1. Ba3Sc4O9 (R-3), electrons: HSE06 + spin-orbit coupling maximum PF/τ at 300 K 17 ×10¹⁰ W/(m K² s), maximum PF/τ at 600 K 24 ×10¹⁰ W/(m K² s), maximum PF/τ at 900 K 26 ×10¹⁰ W/(m K² s)
2. La2Ag2O2TeS (P4mm): r2SCAN (remark: signs depend on the cell's orientation) piezoelectric constant d15 8.9 pC/N, piezoelectric constant d31 -0.2 pC/N, piezoelectric constant d33 1.9 pC/N
3. tetragonal SnZnCu2S4 (#112): r2SCAN electronic dielectric constant 9.32, lattice contribution to the static dielectric constant 2.54, optical refractive index 3.05, optical birefringence 0.007, normal-incidence reflectivity from ε∞ 0.257, electronic polarizability 27.8 Å³ per formula unit; vs measured: SnZnCu2S4 (I-4): electronic permittivity = 6.95 (Sellmeier extrapolation to infinite wavelength, spectroscopic ellipsometry), refractive index = 2.812 (at 619.9 nm, 300 K, spectroscopic ellipsometry)
4. SrMgGe2O6 (C2/c): r2SCAN Ge rms displacement from equilibrium along a, ⟨u_a²⟩^(1/2), at 298 K 0.062 Å, b-axis RMS displacement of Ge at 298 K 0.069 Å, rms displacement of Ge along c at 298 K 0.067 Å, O rms displacement from equilibrium along a, ⟨u_a²⟩^(1/2), at 298 K 0.085 Å, b-axis RMS displacement of O at 298 K 0.086 Å, rms displacement of O along c at 298 K 0.084 Å
5. hexagonal ZnMg2LaP3 (#194): r2SCAN phonon cutoff frequency 423 1/cm, average phonon frequency 209 1/cm, Debye temperature from the mean phonon frequency 402 K, widest gap in the phonon density of states 9 1/cm, zero-point energy 38.9 meV/atom, specific heat cv at 298 K 0.458 J/g·K
6. monoclinic CdCN3H6I3 (#9), free carriers (electrons): r2SCAN + spin-orbit coupling Seebeck coefficient at 900 K and a carrier concentration of 1e+18 cm⁻³ -561 μV K⁻¹, Seebeck coefficient at 900 K and a carrier concentration of 1e+19 cm⁻³ -365 μV K⁻¹, Seebeck coefficient at 900 K and a carrier concentration of 1e+20 cm⁻³ -192 μV K⁻¹, Seebeck coefficient at 900 K and a carrier concentration of 1e+21 cm⁻³ -82 μV K⁻¹
7. monoclinic SrTeSe2 (#6): HSE06 + spin-orbit coupling Seebeck coefficient S (undoped, DOS scattering, 600 K) -516 μV K⁻¹, Seebeck coefficient S (undoped, DOS scattering, 900 K) -362 μV K⁻¹
8. rhombohedral SrZr4P6O24 (#148), free carriers (electrons): r2SCAN + spin-orbit coupling (remark: The electrons are so heavy that they may hop rather than move in bands, which the calculation assumes) Seebeck coefficient at 600 K and a carrier concentration of 1e+18 cm⁻³ -772 μV K⁻¹, Seebeck coefficient at 600 K and a carrier concentration of 1e+19 cm⁻³ -573 μV K⁻¹, Seebeck coefficient at 600 K and a carrier concentration of 1e+20 cm⁻³ -374 μV K⁻¹, Seebeck coefficient at 600 K and a carrier concentration of 1e+21 cm⁻³ -174 μV K⁻¹
9. trigonal Zn2CaN2 (#164): r2SCAN calculated Eg 1.1 eV; vs measured: band gap = 1.92 eV (trigonal, isostructural to CaMg2N2, ceramic, 300 K, photoluminescence)
10. 3R-RhCuO2, p-type transport: HSE06 + spin-orbit coupling maximum PF/τ at 300 K 28 ×10¹⁰ W/(m K² s), maximum PF/τ at 600 K 54 ×10¹⁰ W/(m K² s), maximum PF/τ at 900 K 73 ×10¹⁰ W/(m K² s)
11. orthorhombic InLiK2As2 (#64): r2SCAN+rVV10 mean on-site interatomic force constant (IFC) for K 32 N/m, mean on-site interatomic force constant (IFC) for Li 34 N/m, mean on-site interatomic force constant (IFC) for In 119 N/m, mean on-site interatomic force constant (IFC) for As 89 N/m
12. HfTiB4 (P6/mmm): r2SCAN relative increase in electrical resistivity with temperature at 300 K 0.53 % per K, resistivity ρ at T = 77 K 0.31 micro-ohm cm, 8 nm wire resistivity at 300 K along the best of three axes 26 micro-ohm cm, current-weighted average electron MFP ⟨ℓ⟩ at 300 K 40 nm, Drude relaxation time at 300 K 48 fs, electronic heat conductivity λe at 300 K by the Wiedemann–Franz–Lorenz law 120 W/mK
13. rhombohedral CrMnK3O8 (#160): r2SCAN ν of the strongest IR band 904 1/cm, IR intensity of the most intense mode 1402 km/mol, total IR intensity 4178 km/mol, wavenumber of the highest-lying longitudinal polar phonon 1027 1/cm
14. B19 VPt (Pmma), at 300 K: r2SCAN (remark: metallic, and in good metals electrons carry most of the heat; the lattice part leaves out scattering by electrons, so may be too high) electronic heat conductivity λe at 300 K by the Wiedemann–Franz–Lorenz law 27 W/mK, lattice contribution to the thermal conductivity parallel to a 12 W/mK, lattice contribution to the b-axis thermal conductivity 28 W/mK, κL along c 10 W/mK
15. monoclinic ZnPSeS2 (#12), p-type transport: HSE06 + spin-orbit coupling Seebeck coefficient at 600 K and a carrier concentration of 1e+18 cm⁻³ 657 μV K⁻¹, Seebeck coefficient at 600 K and a carrier concentration of 1e+19 cm⁻³ 459 μV K⁻¹, Seebeck coefficient at 600 K and a carrier concentration of 1e+20 cm⁻³ 265 μV K⁻¹, Seebeck coefficient at 600 K and a carrier concentration of 1e+21 cm⁻³ 94 μV K⁻¹
16. tetragonal Fe4BaSb2O12 (#87): r2SCAN+U and HSE06 electronic dielectric constant 4.32, lattice contribution to the static dielectric constant 13.5, optical refractive index 2.08, optical birefringence 0.118, normal-incidence reflectivity from ε∞ 0.123, electronic polarizability 29.9 Å³ per formula unit